1. PtSbSe₃ (space group #12): vdW-DF2 formation energy -0.15 eV per atom
2. TaNbMo₂As₄ (space group #6), biaxial ε_∥ = -1.2%, (001) plane: DFT-PBEsol density of states within about 0.2 eV of the Fermi level 0.572 states/eV per atom
3. TiSn₂S₆ (space group #164), (0001) biaxial strain, ε_∥ = +1.6%, ε_⊥ = 0: PBE+D3(BJ) hole mass (harmonic mean over directions) 0.936 m_e, energy relative to the unstrained cell 5.132 meV/atom, mean in-plane stress, positive in tension 2.479 GPa
4. TaVRe (space group Imma): DFT (r2SCAN) density of states within about 0.2 eV of the Fermi level 0.772 states/eV per atom
5. Ru₄GeSi₃ (space group #146): DFT (r2SCAN) volume 13.4 Å³ per atom
6. BaS₂ (space group #15): DFT-PBEsol volume 28.2 Å³ per atom; vs measured: volume = 29.04 Å³/atom (diffraction)
7. GaAlNAs (space group #156): DFT (LDA) density of states within about 0.2 eV of the Fermi level 0.149 states/eV per atom
8. InScO₃ (space group #167): DFT-PBEsol density 5.629 g/cm³, mean distance to the nearest neighbour 2.055 Å, lattice constant a 5.507 Å, lattice constant c 14.00 Å, mean distance from the Sc site to its 6 nearest neighbours 2.095 Å
9. Al₃PAs₂ (space group #156): PET-MAD-S 1.6 (machine-learned potential) lowest optical phonon at the zone centre (negative if imaginary) 69.33 cm⁻¹
10. ThRh3 (space group Pm-3m): DFT (r2SCAN) lattice constant a 4.103 Å, density 13.00 g/cm³, mean distance to the nearest neighbour 2.901 Å; vs measured: a = 4.139 Å (diffraction)
11. PtSnTa2Se8 (space group P3m1): DFT-PBE (remark: doubtful: it includes the strain energy of another functional's geometry) formation energy -0.52 eV per atom
12. WMoSi4 (space group Cmmm): DFT-PBE lattice constant a 4.557 Å, lattice constant b 7.871 Å, lattice constant c 4.560 Å, density 7.963 g/cm³, mean distance to the nearest neighbour 2.608 Å
13. Ni₄GeSi₃ (space group #146), biaxial ε_∥ = -3%, (0001) plane: DFT-PBEsol (remark: doubtful) density of states within about 0.2 eV of the Fermi level 0.398 states/eV per atom
14. In2AlGaP3As (space group Pmm2), at 2 GPa: DFT-PBE volume 23.5 Å³ per atom
15. Lu₂Ge₂O₅ (space group #164), at a pressure of 3 GPa: DFT (r2SCAN) calculated band gap 0.76 eV
16. CaSrTi₂O₆ (space group #123): DFT-PBEsol calculated smallest direct gap 1.962 eV